Computed values

Task: estimate the DFT (r2SCAN) result for ZrNi2 in I4/mmm, #139.
Answer: volume 14.2 Å3/atom
Measurements on ZrNi2 (Fd-3m) find a volume of 13.78 Å³/atom (diffraction).

Q: What does hybrid DFT (HSE06) give for Cd4Hg2MgZnTe8 in P1?
A: The average distance from Mg to its 4 nearest neighbors is 2.798 Å.

Task: estimate the r²SCAN+D3(BJ) result for Ga(Al) in rhombohedral perovskite LaAlO3 (on 1 of 8 sublattice sites).
Answer: calculated maximum gap around the Fermi energy 4.484 eV and calculated highest occupied to lowest unoccupied eigenvalue gap 4.484 eV
Experiment gives undoped LaAlO3 (R-3c) a band gap of 5.6 eV (single crystal, optical measurement).

Task: estimate the DFT (r2SCAN) result for ordered Ta0.625Nb0.375(110) surface in P4/mmm, #123 (t_film = 11.6 Å).
Answer: density of states within about 0.2 eV of the Fermi energy 1.327 states/eV per atom

Task: estimate the DFT (PBEsol) result for Ca(Mg) in Mg2C3 in C2/m, #12 (on 1 of 24 sublattice sites) (remark: doubtful: the cell isn't fully relaxed).
Answer: ΔE_sub -0.68 eV

Q: What does HLE16 give for Ti(Sc) (site 2 of 2) in Ba3Sc4O9 in R-3m, #166 (on 1 of 12 sublattice sites)?
A: The total spin magnetic moment of the cell is 1 μB and the largest atomic spin magnetic moment is 0.954 μB.

Task: estimate the SevenNet-l3i5 (machine-learned potential) result for S(N) (next to 3 V and 3 Zr) in Zr2Ti2VN5 in R3m, #160 (on 1 of 20 sublattice sites).
Answer: ΔE_sub 1.16 eV

Q: What does BEEF-vdW give for a (0001) film of RuIr2Co2 (about 10 Å thick (on the ordered crystal's own axes), with Rh for the outermost Ir)?
A: The density of states within about 0.2 eV of the Fermi energy is 1.425 states/eV per atom, the degree of spin polarisation around E_F is -31.43 % and the largest atomic spin magnetic moment is 1.741 μB.